VCrPd14 [P4/mmm, #123], neutral vacancy on the Pd sublattice (site 2 of 5), cell size N_atoms = 32 / GGA-PBEsol (remark: doubtful) / electronic DOS in a window of about ±0.4 eV centered on the Fermi energy: 1.257 states/eV per atom / electron spin polarization in an energy window around E_F: 5.72 % / total spin magnetic moment of the cell: 3.281 Bohr magnetons / maximum local spin moment: 2.600 Bohr magnetons
BaMoF6 [R-3m], (11-20) surface, 7.5 Å film / BEEF-vdW / electron affinity (EA): 5.2 eV
Mg3La3Pd2In [P-62m, #189] / SevenNet-l3i5 (machine-learned potential) (remark: without LO-TO splitting) / ω_max(Γ): 216 cm^-1
K2SrCd2O4 [C2/m, #12], (010) surface, film thickness 7.4 Å / HISS / electron affinity (EA): 1.7 eV
Ga2Al3PAs4 [Imm2, #44], (100) surface, film thickness 8.0 Å / r²SCAN / surface energy γ: 0.8 J m⁻²
HfTe [P-6m2, #187], (11-20) surface, film thickness 5.5 Å / r²SCAN / surface energy γ: 0.9 J m⁻²
Pt4NiAu [P4/mmm, #123], (101) surface, film thickness 10.7 Å / r²SCAN+rVV10 (remark: doubtful: it includes the strain energy of another functional's geometry) / surface energy γ: 2.2 J m⁻²
Ti6Bi2P, (10-10) thin film, ~12 Å thick, indexed on the ordered crystal's axes, outermost Ti replaced by Sc / r²SCAN (remark: doubtful) / work function φ: 3.5 eV
V4W [R-3m, #166], (0001) surface, film thickness 13.0 Å / mTASK / electronic DOS in a window of about ±0.2 eV centered on the Fermi energy: 1.304 states/eV per atom
Ti4P3 [I-43d, #220], neutral N interstitial, cell size N_atoms = 28 / LDA / electronic DOS in a window of about ±0.4 eV centered on the Fermi energy: 0.664 states/eV per atom
PtNi2CuAl4 [P4mm, #99], Cd at the Al position (next to 6 Al and 8 Ni), on 1 of 16 sublattice sites / r²SCAN / energy of substitution: 1.6 eV
SrHOCl [P63mc, #186], (11-20) surface, film thickness 10.3 Å / GGA-PBEsol / surface energy γ: 0.5 J m⁻²
GaAl3P2Sb2 [Cm] / SevenNet-l3i5+D3(BJ) (machine-learned potential) / shear modulus (VRH average): 29.28 GPa / E_Hill: 76.53 GPa / ν (Hill average): 0.307 / empirically predicted hardness H_V: 4.422 GPa / longitudinal sound velocity v_l (polycrystalline): 5.197 km/s / polycrystalline shear wave velocity: 2.744 km/s
LaIr3Ni2 [P6/mmm, #191], neutral Ir antisite on the Ni site, pure-element reservoirs, 36-atom supercell / GGA-PBEsol / E_form: 0.5 eV
BaAl2Ga2O7 [P63/m] / r²SCAN / formation energy: -2.8 eV per atom
Sb4ScBi3Se6Te6 [Pm, #6] / rev-vdW-DF2 / formation energy: -0.4 eV per atom
Au2In2SnBi [R3m, #160], neutral In antisite on the Au site (next to 1 Bi, 6 In and 1 Sn), pure-element reservoirs, 24-atom supercell / LDA (remark: doubtful: it includes the strain energy of another functional's geometry) / E_form: 0.6 eV
Ruddlesden-Popper Sr2TiO4 [I4/mmm, #139], (100) surface, film thickness 5.8 Å / r²SCAN / electron affinity (EA): 1.7 eV
AgIn4AlTe8 [P-42m, #111], Sb at the Te position (next to 1 Ag and 2 In), on 1 of 16 sublattice sites / GGA-PBEsol (remark: doubtful) / total spin magnetic moment of the cell: 0.199 Bohr magnetons / maximum local spin moment: 0.048 Bohr magnetons
elpasolite K2NaCuF6, Hg at the Cu position, on 1 of 4 sublattice sites / r²SCAN (remark: doubtful: it includes the strain energy of another functional's geometry) / energy of substitution: 3.1 eV
In2Ga4P5Sb [Cm, #8], neutral vacancy on the In sublattice (next to 4 P), pure-element reservoirs, 36-atom supercell / GGA-PBEsol / E_form: 3.5 eV
δ-GaSe [P63mc, #186], Al at the Se position (site 3 of 4), on 1 of 24 sublattice sites / r²SCAN+D3(BJ)-ATM (remark: doubtful: the moment doesn't fit the electron count, so bands are partly filled on this k-mesh) / calculated maximum bandgap in the neighbourhood of the Fermi energy: 0.556 eV / calculated ε(lowest unoccupied) − ε(highest occupied): 0.000 eV [expt.: GaSe (P63mc): band gap = 2.3 eV (film, 3 layers, 77 K, scanning tunnelling spectroscopy)]
BaCo2Ge2 [I4/mmm, #139], (100) surface, film thickness 5.9 Å / GGA-PBEsol / surface energy γ: 1.2 J m⁻²
Ca2Zn2SiGe [P-6m2, #187], (11-20) surface, film thickness 4.2 Å / LDA (remark: doubtful: it includes the strain energy of another functional's geometry) / surface energy γ: 1.1 J m⁻²